| formula | symmetry | system | functional | remark | result | observed |
|---|---|---|---|---|---|---|
| Mg4RhAu2Ag | R-3m | Cd substituting for Mg (next to 3 Ag, 4 Au, 6 Mg and 1 Rh), 1 in 16 | r2SCAN meta-GGA | - | unit-cell parameter a 4.552 Å; unit-cell parameter c 22.51 Å; average distance from the impurity site to the 14 nearest atoms 3.025 Å; ΔV/V (per-atom volumes) 0.495 % | - |
| Y<sub>2</sub>Pd<sub>6</sub>P<sub>3</sub> | P31m | Ta substitutional on Y, 1 in every 6 substituted | r2SCAN meta-GGA | - | unit-cell parameter a 7.190 Å; unit-cell parameter c 4.170 Å; average distance from the impurity site to the 15 nearest atoms 3.148 Å; ΔV/V (per-atom volumes) -0.437 % | - |
| Sr<sub>3</sub>ZnPtO<sub>6</sub> | R-3c | - | r2SCAN meta-GGA | - | unit-cell parameter a 9.601 Å; unit-cell parameter c 11.24 Å | a = 9.627, c = 11.229 Å (293 K, diffraction) |
| Ga<sub>5</sub>AlSb<sub>6</sub> | Pmm2 | Sn substitutional on Ga (site 2 of 3), 1 in every 10 substituted | r2SCAN meta-GGA | - | unit-cell parameter a 4.371 Å; b lattice parameter 13.25 Å; unit-cell parameter c 6.187 Å; average distance from the impurity site to the 4 nearest atoms 2.846 Å; ΔV/V (per-atom volumes) 3.270 % | - |
| RbDyO<sub>2</sub> | R-3m | - | DFT (PBEsol) | - | unit-cell parameter a 3.461 Å; unit-cell parameter c 19.32 Å; ρ 6.956 g/cc; mean nearest-neighbour (NN) spacing 2.447 Å; shortest nearest-neighbor distance 2.301 Å | a = 3.48, c = 19.4 Å (α-NaFeO2 type) |
| Rb<sub>2</sub>CaCdF<sub>6</sub> | Fm-3m | - | r2SCAN meta-GGA | - | unit-cell parameter a 8.863 Å | - |
| Mg<sub>2</sub>Pt<sub>4</sub>Pd<sub>2</sub>B | - | film, in (101) orientation,, thickness ≈ 9 Å, indexed as {111} in the underlying cubic cell | DFT (PBEsol) | - | unit-cell parameter a 5.630 Å; b lattice parameter 9.932 Å; mean nearest-neighbour (NN) spacing 2.229 Å; separation of the outermost nuclei along the surface normal 7.099 Å | - |
| Ag<sub>2</sub>Sn | P-62m | Pb substitutional on Ag (13-fold site), 1 in every 18 substituted | r2SCAN meta-GGA | doubtful: the cells may differ in a second way, such as a distortion that only some of them made, so their differences needn't come from the stated change | unit-cell parameter a 8.007 Å; unit-cell parameter c 3.380 Å; average distance from the impurity site to the 13 nearest atoms 3.333 Å; ΔV/V (per-atom volumes) 5.163 % | - |
| Pt<sub>2</sub>Ga<sub>2</sub>Al | P-3m1 | Sn substitutional on Ga, 1 in every 18 substituted | r2SCAN meta-GGA | - | unit-cell parameter a 4.263 Å; unit-cell parameter c 5.191 Å; average distance from the impurity site to the 11 nearest atoms 2.897 Å; ΔV/V (per-atom volumes) 1.061 % | - |
| Mg3CdZn4S8 | P3m1 | Li substituting for Mg (site 1 of 3), 1 in 9 | r2SCAN meta-GGA | - | unit-cell parameter a 3.902 Å; unit-cell parameter c 25.83 Å; average distance from the impurity site to the 4 nearest atoms 2.408 Å; ΔV/V (per-atom volumes) -0.555 % | - |
| Y<sub>2</sub>SiSe | P4/mmm | - | r2SCAN meta-GGA | - | unit-cell parameter a 4.113 Å; unit-cell parameter c 5.792 Å | - |
| La<sub>2</sub>Ni<sub>2</sub>O<sub>5</sub> | C2/c | Cl substitutional on O (4-fold site), 1 in every 20 substituted | r2SCAN meta-GGA | - | unit-cell parameter a 7.909 Å; b lattice parameter 7.824 Å; unit-cell parameter c 7.677 Å; average distance from the impurity site to the 2 nearest atoms 2.182 Å; ΔV/V (per-atom volumes) 4.286 % | - |
| Zr<sub>3</sub>TaCr<sub>8</sub> | Cm | - | r2SCAN meta-GGA | - | unit-cell parameter a 8.634 Å; b lattice parameter 4.986 Å; unit-cell parameter c 8.641 Å | - |
| Mn5Ni | P-62m | - | r2SCAN meta-GGA | - | unit-cell parameter a 4.275 Å; unit-cell parameter c 3.923 Å | - |
| Sc<sub>2</sub>InAl<sub>3</sub>N<sub>6</sub> | Pmm2 | Hg substitutional on Al (site 3 of 3), 1 in every 12 substituted | HSE06 hybrid DFT | - | unit-cell parameter a 3.037 Å; b lattice parameter 4.511 Å; unit-cell parameter c 9.084 Å; average distance from the impurity site to the 6 nearest atoms 2.301 Å; ΔV/V (per-atom volumes) 3.562 % | - |
| HfPt<sub>3</sub>Se<sub>5</sub>Te<sub>3</sub> | P3m1 | As substitutional on Te (site 2 of 3), 1 in every 9 substituted | r2SCAN+D3(BJ) | - | unit-cell parameter a 3.815 Å; unit-cell parameter c 22.05 Å; average distance from the impurity site to the 3 nearest atoms 2.608 Å; ΔV/V (per-atom volumes) -1.610 % | - |